First-principles data

| formula | symmetry | case | method | result | observed |
|---|---|---|---|---|---|
| Ba$_{4}$As$_{3}$ | I$\bar{4}$3d, cubic | - | GGA-PBEsol | density of states N(E) averaged over approximately E$_{F}$ ± 0.4 eV 0.653 states/eV per atom | - |
| TaW$_{2}$ZrSe$_{8}$ | Pmm2, orthorhombic | - | GFN1-xTB (tight binding) | density of states N(E) averaged over approximately E$_{F}$ ± 0.4 eV 0.517 states/eV per atom | - |
| L11 PtAg | R-3m | - | DFT-LDA | density of states N(E) averaged over approximately E$_{F}$ ± 0.4 eV 0.431 states/eV per atom | - |
| Ru$_{2}$Pt | Immm, orthorhombic | - | GGA-PBEsol | density of states N(E) averaged over approximately E$_{F}$ ± 0.4 eV 0.894 states/eV per atom | - |
| WMoCSi | Pmm2, orthorhombic | biaxially strained by +0.5% in the ordered crystal's own (100) plane | GGA-PBE | density of states N(E) averaged over approximately E$_{F}$ ± 0.4 eV 0.488 states/eV per atom | - |
| Hf$_{2}$Ta$_{3}$Nb$_{3}$C$_{8}$ | P1, triclinic | neutral V$_\text{C}$ (site 5 of 8), 32 atoms/cell | GGA-PBE | density of states N(E) averaged over approximately E$_{F}$ ± 0.4 eV 0.317 states/eV per atom | - |
| TiNb2MoSi8 | C222 | Bi substituting for Si (next to 1 Mo, 2 Nb, 9 Si and 2 Ti), 12.5% Bi | optB88-vdW | density of states N(E) averaged over approximately E$_{F}$ ± 0.4 eV 0.373 states/eV per atom | - |
| face-centered cubic iridium | - | - | GGA-PBEsol | density of states N(E) averaged over approximately E$_{F}$ ± 0.4 eV 0.942 states/eV per atom; directionally averaged bare plasma frequency 10.68 eV; product of resistivity and electron mean free path, averaged over directions 3.680 10⁻¹⁶ Ω m² | Ir (Fm-3m): product of resistivity and mean free path 3.8 10⁻¹⁶ Ω m² (film, 295 K, by Fuchs' model, Fuchs-Sondheimer fit of resistivity against thickness) |
| WMoGe$_{2}$Si$_{2}$ | P4mm, tetragonal | Ga$_\text{Ge}$ (next to 1 Mo, 5 Si and 4 W), dopant: Ga, 25% | rev-vdW-DF2 | density of states N(E) averaged over approximately E$_{F}$ ± 0.4 eV 0.246 states/eV per atom | - |
| tantalum nitride | P$\bar{6}$m2, hexagonal | W$_\text{Ta}$, (0001)-oriented, in-plane biaxial strain of -2.4%, 1 of 18 sites doped | GGA-PBEsol | density of states N(E) averaged over approximately E$_{F}$ ± 0.4 eV 0.072 states/eV per atom | - |
| TiMo$_{3}$CN$_{3}$ | P3m1, trigonal | - | SCAN | density of states N(E) averaged over approximately E$_{F}$ ± 0.4 eV 0.319 states/eV per atom | - |
| TiMoCN | P3m1 | Si substituting for C (site 2 of 2), 1 in 8 | DFT-LDA | density of states N(E) averaged over approximately E$_{F}$ ± 0.4 eV 0.503 states/eV per atom | - |
| LaRhSi$_{3}$ | I4mm, tetragonal | neutral Si$_\text{i}$, 25 atoms/cell | GGA-PBEsol | density of states N(E) averaged over approximately E$_{F}$ ± 0.4 eV 0.356 states/eV per atom | - |
| WGeSi | P4/mmm, tetragonal | Zn$_\text{Si}$, dopant: Zn, 25% | SCAN | density of states N(E) averaged over approximately E$_{F}$ ± 0.4 eV 0.305 states/eV per atom | - |
| Ta$_{2}$Nb$_{3}$VN$_{6}$ | P3, trigonal | - | SCAN | density of states N(E) averaged over approximately E$_{F}$ ± 0.4 eV 0.185 states/eV per atom; Ta$_{5}$VN$_{6}$–Nb$_{5}$VN$_{6}$ mixing energy (P$\bar{6}$ endmembers as reference) 2.685 meV/atom | - |
| AuGa | Pnma, orthorhombic | Pt$_\text{Au}$, dopant: Pt, 25% | DFT-LDA | density of states N(E) averaged over approximately E$_{F}$ ± 0.4 eV 0.227 states/eV per atom | - |